Calculated properties

crystal, space group, system, theory, remark, result, lab value
YHf2Rh3, P4/mmm, -, BEEF-vdW, without LO-TO splitting, highest optical phonon frequency at Γ 168 cm^-1, -
rhombohedral MgSn4Se5, R-3m, (0001) plane strained biaxially by -1%, HSE, -, cell volume per atom 26 Å³ per atom, -
Ta2Pd, P4/nmm, -, rVV10, -, calculated band gap Eg 0.0 eV, -
trigonal In3Al3Sb2As4, P3m1, -, HSE, -, lattice parameter a 4.285 Å; unit-cell parameter c 20.95 Å; ρ 4.828 g/cc; mean nearest-neighbour (NN) spacing 2.570 Å; minimum first-shell coordination distance d_min of Al 2.452 Å; longest Al–neighbour distance in the first coordination sphere 2.664 Å, -
hexagonal TiGe, P-6m2, -, HISS, -, cell volume per atom 22 Å³ per atom, -
tetragonal CoGa2Se4, I-42m, (001) plane strained biaxially by +0.75%, DFT-LDA, -, largest single-site spin moment (m_max) 2.034 μB, -
BaCaS2, R-3m, +1.6% biaxial strain in the (0001) plane, WC, -, E_strain 3.599 meV/atom; average in-plane stress (σxx + σyy)/2 (tensile > 0) 1.327 GPa, -
cubic V6CuPd, Pm-3, -, GGA-PBEsol, without LO-TO splitting, highest optical phonon frequency at Γ 284 cm^-1, -
tetragonal Y3Ir2Zn, P4/mmm, -, DFT-LDA, -, E_form -0.7 eV atom⁻¹, -
rhombohedral ordered CGe0.5Si3.5, R3m, -, PBEsol+SOC, -, mean density of states in a window of roughly ±0.2 eV centred on EF 0.136 states/eV per atom, -
HfPd, P4/nmm, -, GGA-PBEsol, doubtful, mean Fermi speed 2.741 10⁵ m/s, -
NiAs-type SnCu, P63/mmc, -, DFT-LDA, -, cell volume per atom 18 Å³ per atom, volume = 19.33 Å³/atom (diffraction)
LaInGe, C2/m, -, GGA-PBEsol, -, cell volume per atom 25 Å³ per atom, -
orthorhombic ordered In0.8Al0.2P0.2As0.8, Imm2, P = 1.5 GPa, HSE, without LO-TO splitting, highest optical phonon frequency at Γ 364 cm^-1, -
orthorhombic ZnV2O6, Amm2, (001) plane strained biaxially by +2%, r²SCAN, -, longest V–neighbour distance in the first coordination sphere 1.848 Å; lattice strain Δd/d0 of the (001) planes -2.019 %, -
rhombohedral KNa2Au3P2, R-3m, -, GGA-PBEsol, -, bulk modulus 36 GPa, -
tetragonal CaPd2As4, I4/mmm, -, r²SCAN, -, ρ 5.786 g/cc; mean nearest-neighbour (NN) spacing 2.568 Å; lattice parameter a 7.615 Å; unit-cell parameter c 5.470 Å; average distance from As to its 4 nearest neighbors 2.466 Å, -
Y2S3, C2/c, -, AM05, -, calculated band gap Eg 1.8 eV, "Y2S3 (monoclinic, P21/m): band gap = 2.58 eV"
BaPbF6, R-3m, on the lattice of BaMoF6, PBEsol+U+SOC, -, calculated band gap Eg 3.3 eV, -
tetragonal Sr2NbO4, I4/mmm, +1% [110] uniaxial strain, HSE, without LO-TO splitting, highest optical phonon frequency at Γ 606 cm^-1, -
tetragonal PdAuIn2, P4/mmm, P = 10 GPa, HSE, -, lowest optical-branch frequency at the BZ center (negative for an imaginary mode) 72.97 cm^-1, -
tetragonal PdNiCuGa, I-4m2, -, TPSS, -, calculated band gap Eg 0.0 eV, -
L12 TaRh3, Pm-3m, -, GGA-PBEsol, -, electrical resistivity at 300 K 8 μΩ·cm, -
hexagonal BaMg3S4, P63/mmc, -, SevenNet-0 (machine-learned potential), -, stiffness matrix element C11 59.56 GPa; stiffness matrix element C12 60.90 GPa; stiffness matrix element C13 42.82 GPa; stiffness matrix element C33 114.3 GPa; stiffness matrix element C44 21.80 GPa, -
trigonal CsGeSbI6, P312, lattice parameters set to TlGeSbI6 values, GGA-PBEsol, without LO-TO splitting, highest optical phonon frequency at Γ 175 cm^-1, -
rhombohedral Pt5Ag3, R-3m, -, GGA-PBEsol, -, bulk modulus 220 GPa, -
tetragonal ordered ZnS0.5Se0.5, I-42d, -, r2SCAN+D3(BJ)-ATM, -, calculated band gap Eg 2.2 eV, -
wurtzite InN, -, under +4.5% shear between [1-100] and [0001], r²SCAN, -, E_strain 4.964 meV/atom; shear component of the stress tensor 2.268 GPa, -
cubic Be4Se3O, P-43m, -1% [110] uniaxial strain, HSE, -, calculated direct band gap 2.554 eV, -
tetragonal Sr2SbH, P4/nmm, -, WC, -, E_form -1.1 eV atom⁻¹, -
cubic LuPd2Sn, Fm-3m, under +2.25% shear between [001] and [110], GGA-PBEsol, -, electrical resistivity at 300 K 43 μΩ·cm, "unstrained LuPd2Sn (Fm-3m): resistivity = 64.4 μΩ cm (polycrystal, 300 K, ac van der Pauw four-probe)"
Ba3SrMg2S6, Cm, -, HSE, -, calculated direct band gap 3.314 eV, -